Simulation summary

Task: estimate the PBEsol result for SnZnAg₂S₄ (I4̄2m).
Answer: B0 66 GPa

Q: What does r²SCAN+SOC give for D0a Ni₃Nb?
A: The density of states N(E) averaged over approximately EF ± 0.2 eV is 0.627 states/eV per atom.

Q: What does LDA give for MgPtO3 (Cmcm)?
A: The lowest q = 0 optical phonon frequency ν_opt (minus sign if imaginary) is 89.19 1/cm.

Q: What does optB86b-vdW give for SnGaCu (P4/nmm)?
A: The calculated band gap is 0.0 eV.

Q: What does PET-OMat-S+D3(BJ) (machine-learned potential) give for CdO (R3m) (-2% uniaxial strain parallel to [0001])?
A: The lowest q = 0 optical phonon frequency ν_opt (minus sign if imaginary) is 46.38 1/cm.

Task: estimate the r²SCAN+rVV10 result for Sn₄NiIr (R3̄m).
Answer: cell volume per atom 21 Å³/atom

Task: estimate the PET-OMAD-S+D3(BJ) (machine-learned potential) result for Ga6Se5S (P3m1) (+2.4% uniaxial strain along [1-100]).
Answer: energy relative to the unstrained structure 3.490 meV atom⁻¹ and uniaxial stress (+ tensile, − compressive) 2.047 GPa

Task: estimate the r²SCAN+D4 result for BaLa2ZnTe5 (I4/mcm).
Answer: ΔEf -1.6 eV atom⁻¹

Task: estimate the GAM result for VLi₃O₄ (I4̄2m) (remark: without LO-TO splitting).
Answer: highest optical phonon frequency at Γ 788 1/cm
Experimentally, VLi3O4 (Pmn21) has a highest zone-centre phonon of 884 cm⁻¹ (powder, infrared absorption).

Task: estimate the PET-OMat-S (machine-learned potential) result for Ru₂Al₃ (P3̄m1).
Answer: ΔEf -0.4 eV atom⁻¹

Q: What does AM05 give for V₂Mn (I4₁/amd)?
A: The density of states N(E) averaged over approximately EF ± 0.4 eV is 1.080 states/eV per atom, the near-EF spin polarization is 4.18 % and the maximum site-projected spin moment is 2.301 Bohr magnetons.

Task: estimate the r2SCAN result for La₂Ba₂TeS₃ (Cm).
Answer: ΔEf -2.3 eV atom⁻¹

Q: What does DD-r²SCANH give for AlGaInYSb₄ (Pm)?
A: The calculated band gap is 0.9 eV.

Q: What does r2SCAN give for MgBa₂Cl₆ (P6̄2m) (remark: without LO-TO splitting)?
A: The highest optical phonon frequency at Γ is 256 1/cm.

Q: What does r2SCAN give for BiCdRbI₆ (P312) (at 1.5 GPa)?
A: The mean high-frequency relative permittivity is 4.498, the directionally averaged long-wavelength refractive index is 2.121 and the refractive index difference ne − no is -0.177.

Q: What does HSE06 give for In₂CdY (C2/m)?
A: The calculated band gap is 0.0 eV.